Calculations on MoSSe (P6_3mc, No. 186) with PBE+D3(BJ) yield a lattice constant a of 3.212 Å and a lattice constant c of 12.38 Å.
With rev-vdW-DF2, we obtain for WSeTe (P-3m1, No. 164) a lattice constant a of 3.418 Å and a lattice constant c of 13.62 Å.
Calculations on TiSnO4 (I4_1md, No. 109) with PBE yield a lattice constant a of 6.703 Å, a lattice constant c of 6.235 Å, a density of 5.466 g/cm³, a mean distance to the nearest neighbour of 1.984 Å and a shortest distance between two atoms of 1.961 Å.
Calculations on Bi3Ga4Sb (I4mm, No. 107) with PBE yield a lattice constant a of 6.564 Å and a lattice constant c of 10.10 Å.
Calculations on a sheet of Pt4SeS7 with r2SCAN yield a lattice constant a of 7.113 Å, a mean distance to the nearest neighbour of 2.397 Å, a height between the outermost atoms of 2.668 Å and a mean distance from Pt to its 6 nearest neighbours of 2.405 Å.
With r2SCAN, we obtain for Zr4CN3 (P2/m, No. 10) a lattice constant a of 5.524 Å, a lattice constant b of 3.212 Å, a lattice constant c of 5.556 Å, a density of 7.056 g/cm³, a mean distance to the nearest neighbour of 2.303 Å and a mean distance from C to its 6 nearest neighbours of 2.299 Å.
With r2SCAN, we obtain for a Rb-on-Ba substitution in C15 Laves phase Rh2Ba (1 out of 8) a lattice constant a of 7.868 Å, a mean distance from the doped site to its 16 nearest neighbours of 3.325 Å and a change in volume per atom of 0.168 %.
With PBEsol, we obtain for a N-on-O substitution (site 3 of 3) in SiO2 (Ima2, No. 46) (4.17% N doping) a lattice constant a of 9.924 Å, a lattice constant b of 8.572 Å, a lattice constant c of 5.116 Å, a mean distance from the doped site to its 2 nearest neighbours of 1.699 Å and a change in volume per atom of 0.466 %.
Calculations on tetragonal HfSrO3 with PBEsol yield a lattice constant a of 5.708 Å, a lattice constant c of 8.250 Å, a density of 7.763 g/cm³, a mean distance to the nearest neighbour of 2.170 Å and a mean distance from Hf to its 6 nearest neighbours of 2.065 Å. Experimentally, HfSrO3 (perovskite) has a density of 7.74 g/cm³ (from unit-cell volume).
With PBEsol, we obtain for a Mg-on-Ga substitution (site 2 of 4) in Ga2InN3 (P3m1, No. 156) (1 out of 12) a lattice constant a of 3.298 Å, a lattice constant c of 16.22 Å, a mean distance from the doped site to its 4 nearest neighbours of 2.090 Å and a change in volume per atom of 0.336 %.
Calculations on Nb2WMo2 (Fmm2) with r2SCAN yield a lattice constant a of 3.201 Å, a lattice constant b of 4.545 Å, a lattice constant c of 22.79 Å, a density of 11.25 g/cm³, a mean distance to the nearest neighbour of 2.736 Å and a mean distance from Mo to its 8 nearest neighbours of 2.753 Å.
Calculations on Pt2Mo-type VNi2 (Immm) with r2SCAN yield a lattice constant a of 2.503 Å, a lattice constant b of 3.531 Å, a lattice constant c of 7.537 Å, a density of 8.394 g/cm³, a mean distance to the nearest neighbour of 2.494 Å and a shortest distance between two atoms of 2.491 Å. In experiments on VNi2 (Immm), a = 2.559, b = 3.549, c = 7.641 Å (diffraction, on the paper's own axes).
Calculations on a S-on-Se substitution (next to 2 Mo and 1 W) in MoW2NbSe8 (Pmm2, No. 25) (1 out of 16) with PBE+D3(BJ) yield a lattice constant a of 3.310 Å, a lattice constant b of 12.61 Å, a lattice constant c of 5.733 Å, a mean distance from the doped site to its 3 nearest neighbours of 2.410 Å and a change in volume per atom of -0.736 %.
With PBEsol, we obtain for a B-on-C substitution in Si2CO6 (C2, No. 5) (16.7% B doping) a lattice constant a of 7.616 Å, a lattice constant b of 4.852 Å, a lattice constant c of 5.091 Å, a mean distance from the doped site to its 4 nearest neighbours of 1.452 Å and a change in volume per atom of 1.228 %.
Calculations on a substitutional Mn impurity (site 1 of 2) in R8 Ge (R-3, No. 148) (biaxial ε∥ = +2.4% on (0001), 6.25% Mn) with PBE yield a lattice constant a of 10.26 Å, a lattice constant c of 5.671 Å, a mean distance from the doped site to its 4 nearest neighbours of 2.550 Å and a change in volume per atom of -3.661 %.
With PBE, we obtain for a Sn-on-Ga substitution in GaP (P3m1, No. 156) ((0001)-oriented, in-plane biaxial strain of +0.75%, 1 of 18 sites doped) a lattice constant a of 3.909 Å, a lattice constant c of 6.381 Å, a mean distance from the doped site to its 4 nearest neighbours of 2.545 Å and a change in volume per atom of 0.110 %.